DFT results

When the (112̄0) surface plane of Ba₂Zn₂O₂SeTe [P3m1, No. 156] (6.3 Å film) is calculated with PBEsol, the surface energy is 0.5 J/m2. We ran HSE06 on Bi_Pb in 4H-lead diiodide (12.5% Bi) (remark: doubtful: the run may have ended in a false, metastable or unconverged electronic or spin state) and found that its theoretical widest gap near the Fermi level is 2.232 eV, its theoretical gap between filled and empty levels is 0.000 eV, its net spin moment of the cell is 0.500 μB and its largest spin moment on one atom is 0.242 μB. As measured, PbI2 (P63mc) has a band gap of 2.46 eV (nanostructure, 6 nm, band-edge photoluminescence peak wavelength). We ran r2SCAN on a slab cut parallel to the (112̄0) plane of CaNiSi₂ (about 8 Å thick (on the ordered crystal's own axes), with Sr for the outermost Ca) and found that its density of states within about 0.2 eV of the Fermi level is 0.385 states/eV per atom. When Mg₄In₄Ga [Cm, No. 8] is calculated with r2SCAN, the density is 5.122 g/cm³, the mean distance to the nearest neighbour is 3.033 Å, the lattice constant a is 13.69 Å, the lattice constant b is 4.322 Å, the lattice constant c is 9.309 Å and the β of the conventional cell is 132.5 °. We ran v2-sregTM on the (001) surface of NpB12 [Fm-3m] (3.7 Å film) and found that its density of states within about 0.2 eV of the Fermi level is 0.499 states/eV per atom, its spin polarisation near the Fermi level is 19.04 % and its largest spin moment on one atom is 3.420 μB. When LaPdIn4 [Cmcm] is calculated with r2SCAN+rVV10, the formation energy is -0.6 eV/atom. We ran HSE06 on Ba₆Au₃Cu₉Zn₂As₁₀ [P2, No. 3] (far pair) (remark: doubtful: it includes the strain energy of another functional's geometry) and found that its interaction energy of the pair (negative for attraction) is 0.439 eV. We ran HSE06 on the (100) surface of TiCo [Pnma] (13.0 Å film) and found that its work function is 3.4 eV. When the (101̄0) surface plane of GaAl₅ [P3̄m1, No. 164] (7.4 Å film) is calculated with PET-OMat-S (machine-learned potential), the surface energy is 0.8 J/m2. We ran r2SCAN on Cd substituting for Hg in HgGa2S2Se2 [P1] (1 in 5) and found that its lattice constant a is 5.684 Å, its lattice constant b is 5.721 Å, its lattice constant c is 6.586 Å, its mean distance from the doped site to its 4 nearest neighbours is 2.599 Å and its change in volume per atom is -0.042 %. When ordered Mg₀.₄Cd₀.₆Se₀.₄Te₀.₆ [Imm2, No. 44] is calculated with r2SCAN, the lattice constant a is 4.496 Å, the lattice constant b is 4.501 Å and the lattice constant c is 31.49 Å. We ran SOGGA on the (100) surface plane of TiTa₈ [I4/mmm, No. 139] (9.8 Å film) (remark: doubtful: it includes the strain energy of another functional's geometry) and found that its surface energy is 2.9 J/m2. When Ge substituting for Si in stannite Cu2HgSiTe4 [I-42m] (1 in 5) is calculated with r2SCAN, the lattice constant a is 6.154 Å, the lattice constant c is 11.88 Å, the mean distance from the doped site to its 4 nearest neighbours is 2.635 Å and the change in volume per atom is 0.460 %. We ran optB86b-vdW on MnPdCo₃Ni₃ [Pm, No. 6] and found that its magnetic moment is 1.3 μB/atom. We ran PBEsol on the (11-20) surface of BaSrPtZn [R3m] (8.9 Å film) and found that its density of states within about 0.2 eV of the Fermi level is 0.545 states/eV per atom. We ran HSE06 on the (112̄0) surface plane of SrMgAg₂In₂ [P3̄m1, No. 164] (9.4 Å film) (remark: doubtful) and found that its density of states within about 0.2 eV of the Fermi level is 0.508 states/eV per atom. We ran PBEsol on Co_Pt in HfRuPtSi₂ [I4̄m2, No. 119] (1 in 5) and found that its density of states within about 0.4 eV of the Fermi level is 0.378 states/eV per atom. When the (110) surface plane of yttrium hexaboride [Pm3̄m, No. 221] (14.4 Å film) is calculated with LDA, the density of states within about 0.2 eV of the Fermi level is 0.193 states/eV per atom. When Se_O in antiperovskite Ca₃SnO [Pm3̄m, No. 221] (1 in 7) is calculated with r2SCAN+D3(BJ), the substitution energy is 4.0 eV. When the (11-20) surface of CaPuO4 [R-3m] (3.8 Å film) is calculated with r2SCAN, the magnetic moment is 0.3 μB/atom. We ran r2SCAN+SOC on YRh2As2 [P4/nmm] and found that its density of states within about 0.2 eV of the Fermi level is 0.564 states/eV per atom. When NbPtGe [P21/m] is calculated with r2SCAN+SOC, the density of states within about 0.4 eV of the Fermi level is 0.477 states/eV per atom. When KNaPdS2 [Cmc21] is calculated with r2SCAN, the formation energy is -1.0 eV/atom. We ran r2SCAN+D3(BJ)-ATM+SOC on WSe₆ICl₆ [P1̄, No. 2] and found that its density of states within about 0.4 eV of the Fermi level is 0.443 states/eV per atom.